Th3SiC (space group Cmcm, no. 63), He_i defect / r²SCAN / change of the cell's net moment with one He atom added 0.00 μB
TiRu2Zn2 (space group I4/mmm) / r²SCAN / calculated band gap 0.0 eV
Ba2RhO4 (space group I4/mmm, no. 139), (001) surface / r²SCAN / surface energy 0.5 J/m2
KTl3Cr2V2Cl10F2 (space group P1) / r²SCAN / volume 25 Å³/atom
CsRbSc2O4 (space group P4mm, no. 99) / r²SCAN+rVV10 / density 4.27 g/cm³ / energy above competing phases 28 meV/atom / cohesive energy 5.64 eV/atom
trirutile Al2TeO6 / G0W0 from r²SCAN (with r²SCAN's spin-orbit coupling added) / calculated least direct gap by G0W0 with spin-orbit coupling 5.31 eV / calculated excess of the least direct gap over the band gap by G0W0 with spin-orbit coupling 0.00 eV
V2GaB2 (space group Cmmm, no. 65) / GGA-PBEsol / shear modulus 135 GPa / Young's modulus 335 GPa
Sr3Ca9N8 (space group R-3) / r²SCAN+U / shear modulus 32 GPa / Young's modulus 82 GPa
ZrCu2As2 (space group P63/mmc) / r²SCAN+rVV10 / calculated band gap 0.0 eV
Hf12O23 (space group Cm) / r²SCAN / bulk modulus 185 GPa
Ag7ZnMnIn7Te12Se4 (space group P1, no. 1) / r²SCAN+rVV10 / bulk modulus 47 GPa
K2PtS (space group Cmcm) / HSE / net moment 0.0 μB/atom
Rb3TlCu2Nb2O2Te6 (space group P21, no. 4) / r²SCAN / net moment 0.0 μB/atom
Cd3As2S8 (space group P-4n2, no. 118), (111) surface / r²SCAN+rVV10 (remark: about 0.6 eV more on a face of like energy) / semilocal ionisation energy 6.47 eV / semilocal electron affinity 4.11 eV
Ba3Hf5O13 (space group I-4m2, no. 119), (100) surface / r²SCAN / surface energy 1.2 J/m2
Be3SeS2 (space group Cc), interstitial H / the study of a defect in DD-RSH-CAM (with r²SCAN's lattice and size correction) / defect's donor level by DD-RSH-CAM, below the conduction-band bottom 1.92 eV / defect's acceptor level by DD-RSH-CAM, above the valence-band top 2.41 eV / defect's deepest level by DD-RSH-CAM, from the nearer band edge 1.92 eV / formation energy of interstitial H⁺ at the valence-band top, from H2 gas, by DD-RSH-CAM 0.32 eV
V2WCr2As4 (space group C2/m) / GGA-PBEsol / energy of formation -0.4 eV/atom
Sr2La2Mg2TaSbO12 (space group P1) / a hybrid's calculation of manganese's light (HSE06 ΔSCF on r²SCAN+U's structure, scaled to measurement) / energy of Mn²⁺'s emission 1.47 eV
MgAl2GeP4 (space group I-42m, no. 121) / HSE / calculated least direct gap 2.33 eV / calculated band gap with spin-orbit coupling 2.16 eV
Ba3Ag2Sc2O5Te2 (space group I4/mmm, no. 139) / r²SCAN / energy of formation -2.6 eV/atom
Ni34Zn12N11 (space group P4/mmm, no. 123) / r²SCAN / shear modulus 65 GPa / Young's modulus 176 GPa
AuBi4Te2 (space group R3m, no. 160) / r²SCAN+D4 / volume 31 Å³/atom
(NH4)4KMgZn6In2F21 (space group P1), (01-2) surface / r²SCAN / surface energy 0.5 J/m2
Al5Cr2V5O18 (space group P-1, no. 2) / r²SCANh / energy of formation -3.0 eV/atom
ScBr2 (space group P-3m1) / r²SCAN+D4 / exfoliation energy 11.6 meV/Å²
Sr2VSbO6 (space group Pna21, no. 33), (100) surface / r²SCAN / surface energy 0.5 J/m2
SrCaPb2O6 (space group Pmn21, no. 31) / HSE / calculated band gap 1.6 eV
CaSnTeO6 (space group P312, no. 149) / r²SCAN+rVV10 / shear modulus 57 GPa / Young's modulus 145 GPa
PtSnTe (space group Pca21) / HSE / calculated least direct gap 0.38 eV / calculated band gap with spin-orbit coupling 0.17 eV
La2WN4 (space group Aea2, no. 41) / r²SCAN / shear modulus 82 GPa / Young's modulus 211 GPa
Hf5Hg2B8 (space group P-3m1, no. 164) / r²SCAN / density 12.60 g/cm³ / energy above competing phases 4 meV/atom / cohesive energy 6.35 eV/atom / states at Fermi level 0.11 per eV per atom
Li2AgSb (space group Cmcm) / r²SCANh / calculated least direct gap 0.86 eV / density 4.89 g/cm³ / energy above competing phases 45 meV/atom